DFT results

PBEsol run on NScZr in P-6m2, #187, biaxial ε∥ = +0.75%, (11-20) plane (remark: without LO-TO splitting) finished: highest zone-center phonon = 549 cm⁻¹
r2SCAN run on rock-salt CaO in Fm-3m (remark: without LO-TO splitting) finished: highest zone-center phonon = 292 cm⁻¹; vs experimental value: highest zone-centre phonon 295 cm⁻¹ (infrared dielectric response)